{"formula": "β-ThSi2", "experiment": "volume = 19.35 Å³/atom (diffraction)", "xc": "r2SCAN meta-GGA", "average volume per atom [A^3/atom]": 20}
{"formula": "RbMgBO3", "sg": "P2_13", "xc": "r2SCAN meta-GGA", "average volume per atom [A^3/atom]": 14}
{"formula": "K2Mg3H8 (potassium magnesium hydride)", "sg": "Cmmm", "xc": "r2SCAN meta-GGA", "average volume per atom [A^3/atom]": 12}
{"formula": "CaPbN2 (calcium lead nitride)", "sg": "P-4m2", "case": "nonmagnetic calculation", "xc": "r2SCAN meta-GGA", "average volume per atom [A^3/atom]": 18}
{"formula": "NiAsO3", "sg": "P1", "xc": "r2SCAN+U", "average volume per atom [A^3/atom]": 10}
{"formula": "ScFe8Ga4 intermetallic", "sg": "I4/mmm", "xc": "r2SCAN meta-GGA", "average volume per atom [A^3/atom]": 14}
{"formula": "Sc3RhAl3Si2 (scandium rhodium aluminum silicide)", "sg": "P-62m", "xc": "r2SCAN meta-GGA", "average volume per atom [A^3/atom]": 17}
{"formula": "KMnI3", "sg": "P21/c", "xc": "HSE06 hybrid DFT", "average volume per atom [A^3/atom]": 49}